First-principles data

Task: estimate the PET-OMat-S (machine-learned potential) result for TiNbCN (R3m).
Answer: average volume per atom 10.6 Å³/atom

Task: estimate the REBO (force field) result for a sheet of MoS2 (+0.8% uniaxial strain in its plane, at right angles to a shortest lattice vector) (remark: without LO-TO splitting).
Answer: highest Γ-point phonon frequency 502 cm-1

Q: What does PET-OMAD-S (machine-learned potential) give for ZrWVC3 (P3m1)?
A: The ΔEf is -0.45 eV atom⁻¹.

Task: estimate the GGA-PBE result for Co4Cr4Ge7 (I4/mmm).
Answer: calculated lowest unoccupied minus highest occupied band energy on the Brillouin-zone sampling grid (can exceed the band gap, 0 if smaller than 0.1 eV) 0.00 eV

Task: estimate the GGA-PBE result for a 2D sheet of SnSSe.
Answer: calculated min. direct gap 0.923 eV

Q: What does SevenNet-0 (machine-learned potential) give for Ni2AuInBi (P3m1)?
A: The ΔEf is -0.04 eV atom⁻¹.

Task: estimate the r2SCAN+D3(BJ) result for NbW3S4Se4 (Pm) (+1.5% uniaxial deformation along [010], cell otherwise fixed).
Answer: mean NN distance 2.451 Å, shortest Nb nearest-neighbour distance 2.439 Å and longest Nb bond length in the first coordination shell 2.588 Å

Task: estimate the PET-OMat-S (machine-learned potential) result for CdMnTe2 (R3m) (at p = 1.5 GPa).
Answer: enthalpy relative to the P3m1 phase -0.300 meV atom⁻¹

Task: estimate the PET-OMAD-S (machine-learned potential) result for TiHfCN (Cm).
Answer: GH 170.5 GPa, Hill Young's modulus EH 415.1 GPa, ν (Hill average) 0.217, vL (polycrystal) 6.960 km s⁻¹, transverse sound velocity vt of the polycrystalline aggregate 4.183 km s⁻¹ and ΘD (elastic) 624.1 K
Experiment gives TiHfCN (alloy, Fm-3m) a Poisson's ratio of 0.21 (sound velocity).

Q: What does GGA-PBEsol give for WMo2N3 (P63/mmc) (at p = 7.5 GPa)?
A: The calculated band-gap energy is 0.00 eV.

Q: What does r²SCAN give for KNaNiF4 (Fmm2) (+1% biaxial strain in the (110) plane) (remark: doubtful)?
A: The calculated band-gap energy is 3.38 eV.

Q: What does PET-MAD-S 1.6 (machine-learned potential) give for MoRu (P-6m2) (+1.6% (0001) biaxial strain)?
A: The strain energy is 6.649 meV atom⁻¹ and the mean in-plane stress σ∥ (positive = tensile) is 4.850 GPa.

Task: estimate the PBE+U result for RbSbCrO4 (R-3).
Answer: total magnetic moment per atom 0.43 μB/atom

Q: What does GW (G0W0 from PBE) give for CuBr (Fm-3m)?
A: The calculated min. direct gap is 2.016 eV.
In the lab, CuBr (zinc blende, F-43m) shows a band gap of 3.07 eV (0 K, direct).

Q: What does LDA give for PbSi7C8 (P3m1) (at p = 4 GPa)?
A: The unit-cell edge length a is 3.118 Å, the c lattice constant is 20.59 Å, the density is 4.786 g/cm³, the mean NN distance is 1.879 Å, the shortest C nearest-neighbour distance is 1.810 Å and the longest C bond length in the first coordination shell is 1.903 Å.

Task: estimate the PBE+D3(BJ) result for ZrSnS4 (P2/m) (at 1.5 GPa) (remark: without LO-TO splitting).
Answer: highest Γ-point phonon frequency 334 cm-1

Task: estimate the GGA-PBE result for cubic perovskite SrZrO3 (at p = 3 GPa).
Answer: unit-cell edge length a 4.149 Å, density 5.275 g/cm³, mean NN distance 2.246 Å and average nearest-neighbor distance at the 6-coordinate Zr site 2.074 Å
In experiments on SrZrO3 (cubic perovskite, Pm-3m) at ambient pressure, a = 4.154 Å (high-temperature phase, stable above 1360 K). In experiments on SrZrO3 (cubic, Pm-3m) at ambient pressure, the density is 5.48 g/cm³ (theoretical (X-ray) density).

Task: estimate the GGA-PBE result for TiNbRu2 (P4/mmm) (uniaxial strain ε = -2.25% along [110]).
Answer: average volume per atom 15.1 Å³/atom

Task: estimate the rVV10 result for Hf3TiN4 (R-3m).
Answer: electronic DOS in a window of about ±0.2 eV centered on the Fermi energy 0.330 states/eV per atom

Q: What does GGA-PBE give for Fe2RhCo (Cmmm) (+1.5% biaxial strain in (100), no Poisson relaxation)?
A: The electronic DOS in a window of about ±0.2 eV centered on the Fermi energy is 0.830 states/eV per atom, the spin polarization ratio near the Fermi energy is -68.55 % and the highest spin moment of any atom is 3.034 μ_B.

Task: estimate the SevenNet-l3i5 (machine-learned potential) result for AgCuCoGe (F-43m) (at p = 10 GPa).
Answer: average volume per atom 13.1 Å³/atom

Task: estimate the r2SCAN+rVV10 result for NiS (P63/mmc) (at the lattice parameters of NiSe).
Answer: electronic DOS in a window of about ±0.2 eV centered on the Fermi energy 0.832 states/eV per atom, mean carrier speed at the Fermi energy 2.396 10⁵ m/s, spin polarization ratio near the Fermi energy -4.61 % and highest spin moment of any atom 1.262 μ_B
Experiment gives unstrained NiS (NiAs type, P63/mmc) an ordered moment of 1.66 μB (for Ni, 4.2 K, neutron diffraction).

Q: What does GGA-PBEsol give for YSc2N3 (I4/mmm)?
A: The average volume per atom is 12.3 Å³/atom.

Q: What does GGA-PBEsol give for MnFeNi6 (Fm-3m)?
A: The electronic DOS in a window of about ±0.2 eV centered on the Fermi energy is 0.788 states/eV per atom, the spin polarization ratio near the Fermi energy is -33.58 % and the highest spin moment of any atom is 3.165 μ_B.

Q: What does LDA give for 2H-GaAs?
A: The incompressibility is 75 GPa.
Experimentally, GaAs (zincblende, F-43m) has a bulk modulus of 75.5 GPa (300 K).

Task: estimate the MACE-MPA-0 (machine-learned potential) result for CoRuGeSi (P4mm).
Answer: average volume per atom 13.2 Å³/atom

Q: What does PET-MAD-S 1.6 (machine-learned potential) give for LaCuOSe (P4/nmm)?
A: The average volume per atom is 18.1 Å³/atom.
When it is measured, the volume is 18.19 Å³/atom (diffraction).

Task: estimate the GW (G0W0 from PBE) result for MgZnCl4 (P-4m2) (uniaxial strain ε = +2% along [110]).
Answer: calculated band-gap energy 6.69 eV

Task: estimate the GGA-PBEsol result for Li2TaVO6 (R3).
Answer: calculated min. direct gap 2.476 eV

Task: estimate the GGA-PBEsol result for In4As3N (P-43m).
Answer: average volume per atom 24.5 Å³/atom

Task: estimate the GGA-PBE result for CrO2 (Pnma) (NSP calculation).
Answer: electronic DOS in a window of about ±0.4 eV centered on the Fermi energy 0.845 states/eV per atom

Q: What does GGA-PBEsol give for 4H-SiC (initial space group P63mc, form 1)?
A: The average volume per atom is 10.4 Å³/atom.
Experiment gives SiC (R3m) a volume of 10.36 Å³/atom (diffraction).